With LAK, we obtain for D019 InTi$_{3}$ [#194] (remark: doubtful) an electronic DOS in a window of about ±0.2 eV centered on the Fermi energy of 0.696 states/eV per atom.
Calculations on MnDySi [#62] with PET-OMat-S (machine-learned potential) (remark: doubtful: it relaxed to a cell whose proportions differ from the given one's by over 8%) yield an average volume per atom of 18.0 Å³/atom.
With PET-OMat-S (machine-learned potential), we obtain for ordered Hf$_{0.5}$Ti$_{0.5}$Si [#11] (-1% [010] uniaxial strain) an average volume per atom of 16.1 Å³/atom.
With DFT (LDA), we obtain for ordered Ge$_{0.5}$Sn$_{0.5}$TaC [#156] (+1% (0001) biaxial strain) a (0001) out-of-plane strain of -0.764 %.
With LAK, we obtain for TaTiO$_{4}$ [#109] a calculated band gap of 0.22 eV.
Calculations on AgAuCd2Bi2 [R3m] (-0.5% biaxial strain in the (0001) plane) with DFT (PBE) yield a (0001) out-of-plane strain of 0.679 %.
With DFT (LDA), we obtain for ordered Sc$_{0.5}$In$_{0.5}$N [#166] (+2.4% [1$\bar{1}$00] uniaxial strain) a calculated band gap of 1.73 eV.
Calculations on NbFeCaPbO$_{6}$ [#216] with DFT (PBE) (remark: not the ground state) yield a highest spin magnetic moment among all atomic sites of 3.777 μB.
Calculations on MnCdPI [#8] (-1% (001) biaxial strain) with DFT (PBEsol) yield an average volume per atom of 23.4 Å³/atom.
With PET-MAD-S 1.6 (machine-learned potential), we obtain for In2AsSb [P-4m2] an average volume per atom of 31.6 Å³/atom.
With DFT (PBE), we obtain for ordered Hf$_{0.5}$Ti$_{0.5}$FeH [#38] (+1.6% (001) biaxial strain) a maximum first-shell Hf–neighbour separation r$_{max}$ of 2.362 Å and a (001) out-of-plane strain of -1.676 %.
Calculations on titanium(II) sulfide (TiS) [#194] with DFT (PBE) yield an electronic DOS in a window of about ±0.2 eV centered on the Fermi energy of 0.551 states/eV per atom and a Fermi-surface average of v$_{F}$ of 2.652 10⁵ m/s.
With DFT (PBEsol), we obtain for ordered Na$_{0.6}$Li$_{0.4}$F [#166] (+1.5% [0001] uniaxial strain) (remark: doubtful) a hole effective mass (harmonic mean over directions) of 2.683 m_e.
Calculations on Sn2GePb [P3m1] (-1% uniaxial strain along [0001]) with PET-MAD-S 1.6 (machine-learned potential) yield an average volume per atom of 33.6 Å³/atom.
With DFT (r2SCAN), we obtain for Nb$_{4}$Ta$_{3}$ZrN$_{8}$ [#156] (-0.5% (0001) biaxial strain) an average volume per atom of 10.7 Å³/atom.
With GW (G₀W₀@PBE), we obtain for Pt$_{3}$Cs$_{2}$S$_{2}$Se$_{2}$ [#42] a calculated band gap of 2.34 eV.
With DFT (PBE), we obtain for Ti$_{2}$HfSr$_{3}$O$_{9}$ [#123] (at 8 GPa) a (V − V$_{0}$)/V$_{0}$ of -4.333 %.
Calculations on Al$_{3}$B$_{5}$N$_{8}$ [#25] with rev-vdW-DF2 yield an average volume per atom of 10.7 Å³/atom.
With PET-OMat-S (machine-learned potential), we obtain for iron monosilicide (FeSi) [#198] (constrained to the OsSi lattice) a Voigt–Reuss–Hill shear modulus of 58.55 GPa, a polycrystalline Young's modulus (Hill) of 96.46 GPa, a second-order elastic constant C$_{11}$ of 73.75 GPa, a second-order elastic constant C$_{12}$ of -1.21 GPa, a second-order elastic constant C$_{44}$ of 78.96 GPa and a Voigt-Reuss-Hill Poisson ratio ν$_{VRH}$ of -0.176. Experiment gives unstrained FeSi (P213) a shear modulus of 116.5 GPa (ultrasonic interferometry with synchrotron X-rays), a Young's modulus of 312 GPa (polycrystal, 273 K, flexural resonance), a C11 of 316.7 GPa (single crystal, 300 K), a C12 of 112.9 GPa (single crystal, 292.8 K, ultrasonic pulse-echo) and a C44 of 125.2 GPa (single crystal, 300 K).
Calculations on InTh$_{2}$ [#140] with DFT (r2SCAN) yield a lowest zone-centre optic mode frequency (negative when imaginary) of 55.01 cm^-1.
Calculations on IrCoRuSi$_{6}$ [#44] with DFT (PBEsol) yield an average volume per atom of 14.1 Å³/atom.
Calculations on platinum(IV) sulfide (PtS$_{2}$) [#164] (-1% (0001) biaxial strain) with DFT (LDA) yield an E$_{strained}$ − E$_{unstrained}$ of 2.922 meV/atom and a mean in-plane stress (negative in compression) of -2.837 GPa.
Calculations on ordered GeS$_{0.5}$Se$_{0.25}$Te$_{0.25}$ [#6] (-1% (001) biaxial strain) with DFT (LDA) yield a hole effective mass (harmonic mean over directions) of 0.511 m_e.
With PBE+D3(BJ), we obtain for BiVS4 [P-6m2] (spins alternating (0001) planes) a mass per unit volume of 5.345 g/cc and a mean nearest-neighbour distance of 2.569 Å.